Compound	Space group	Case	Method	Remark	Result	experimental value
Gd₃Na₂InS₆	C2/m	-	HSE06	-	aggregate shear-wave velocity VS 2.359 km/s; Debye temperature from elastic wave velocities 267.9 K	-
BeCuGaS₃	Cm	in the BeCuGaSe₃ lattice	SevenNet-0+D3(BJ) (machine-learned potential)	-	frequency of the lowest Γ-point optical mode (negative values denote imaginary frequencies) 85.17 1/cm	-
Zr₂SnS₅Se	P3m1	at 1 GPa	rVV10	without LO-TO splitting	highest phonon wavenumber at q = 0 (without LO–TO splitting) 335 1/cm	-
Sc₂PBi	P6₃/mmc	at 1.5 GPa	r2SCAN	-	density of electronic states g(E) within roughly 0.2 eV on either side of the Fermi level 0.443 states/eV per atom	-
Cr₂Ru	Fd-3m	-	N12	-	V/N 12 Å^3/atom	-
InGa3PAs3	Pmm2	-	HSE06	-	computed band-gap energy 1.2 eV	-
SrAl₂Te₄	I422	-2.25% (001) biaxial strain, out-of-plane dimension fixed	r2SCAN	-	computed band-gap energy 1.9 eV	-
Al₂B₃N₅	I-4m2	+2% (100) biaxial strain, out-of-plane dimension fixed	r2SCAN	-	energy difference ΔE with respect to the unstrained lattice 13.87 meV per atom; average in-plane stress (tensile positive) 14.67 GPa	-
LiO₂Cl	C2/c	-	DD-r2SCANH	-	computed band-gap energy 6.0 eV	-
double perovskite Ba₂ScNbO₆	-	at 8 GPa	PBEsol	-	V/N 13 Å^3/atom	-
LaAl	Pm-3m	-	HSE06	-	E_form -0.5 eV/atom	-
YHf₂Rh₃	P4/mmm	-	HSEsol	-	V/N 18 Å^3/atom	-
CoNi3Cu2	P2/m	-	PBEsol	-	net magnetic moment μ 0.5 μ_B/atom	-
MnBeZn₂O₄	I-42m	-2.4% strain applied along the [110] axis	PBEsol+DMFT	-	largest persistent d-electron local moment in the paramagnet 4.815 Bohr magnetons; largest instantaneous d-electron local moment 4.834 Bohr magnetons	-
BaHg	Pm-3m	-	LDA	-	density of electronic states g(E) within roughly 0.2 eV on either side of the Fermi level 0.656 states/eV per atom; mean carrier speed at the Fermi energy 7.114 10⁵ m/s	-
Si₃C₂Ge	I-4m2	-	PET-MAD-S 1.6 (machine-learned potential)	-	V/N 13 Å^3/atom	-
VPd2Au	P4/mmm	-	LDA	-	E_form -0.2 eV/atom	-
RbLiTeF₆	P312	-	PBEsol	-	c33 30.59 GPa; c44 11.21 GPa; polycrystalline Poisson's ratio ν (Hill average) 0.363; aggregate compressional wave velocity VP 3.060 km/s; aggregate shear-wave velocity VS 1.419 km/s; Debye temperature from elastic wave velocities 181.9 K	-
molybdenum tetraphosphide	C2/m	-	PBEsol	-	electron-phonon interaction constant lambda 0.603; electron MFP at room temperature 7.711 nm	-
Ti₂S₂SeTe	P3m1	-	rVV10	-	V/N 23 Å^3/atom	-
In₄P₃Bi	P-43m	-	HSE06	-	computed smallest direct gap 0.231 eV	-
magnesium indium selenide	I-42m	-	GAM	-	V/N 31 Å^3/atom	-
Sc₂ZnIn	P4/mmm	+2.25% [100]/[001] shear strain	HSE06	-	computed band-gap energy 0.0 eV	-
CdSbP	C2	+0.5% strain applied along the [100] axis	MACE-MPA-0 (machine-learned potential)	-	frequency of the lowest Γ-point optical mode (negative values denote imaginary frequencies) 36.57 1/cm	-
AgTaNbMo3	Cmm2	-	r2SCAN	-	room-temperature resistivity 26 μΩ-cm	-
Ga₄AlN₄As	I-4m2	at 20 GPa	r2SCAN	-	frequency of the lowest Γ-point optical mode (negative values denote imaginary frequencies) 66.18 1/cm	-
LaYV₂O₈	I-4m2	at 3 GPa	r2SCAN	-	a 7.236 Å; c-axis lattice parameter 6.384 Å; volumetric mass density 4.548 g/cm3; ⟨dNN⟩ 1.814 Å; shortest center-to-vertex distance in the La coordination polyhedron 2.386 Å; largest La–ligand distance in the first coordination shell 2.531 Å	-
HfGe	Fm-3m	-	PBEsol	-	density of electronic states g(E) within roughly 0.4 eV on either side of the Fermi level 0.270 states/eV per atom; Hill shear modulus 47.12 GPa; polycrystalline Young's modulus (Hill) 125.8 GPa; c11 298.6 GPa; c12 40.78 GPa; c44 20.24 GPa	-
lithia	Fm-3m	-	PBEsol	-	a 4.586 Å; volumetric mass density 2.058 g/cm3; ⟨dNN⟩ 1.986 Å; shortest center-to-vertex distance in the O coordination polyhedron 1.986 Å; largest O–ligand distance in the first coordination shell 1.986 Å	a = 4.623 Å (diffraction), density 2010 kg/m³ (298 K, theoretical density)
MnCo2Al	Fm-3m	+2.4% biaxial strain in the (111) plane	HSE06	-	computed band-gap energy 0.0 eV	-
LaScIn2O6	R-3	-	HSE06	-	computed band-gap energy 4.4 eV	-
27R-silicon carbide	-	+0.8% isotropic strain within the (0001) plane	r2SCAN	-	a 3.103 Å; c-axis lattice parameter 67.91 Å; volumetric mass density 3.176 g/cm3; ⟨dNN⟩ 1.892 Å; shortest center-to-vertex distance in the Si coordination polyhedron 1.890 Å; largest Si–ligand distance in the first coordination shell 1.898 Å	unstrained SiC (27R, R3m): a = 3.08, c = 68 Å, density 3.21 g/cm³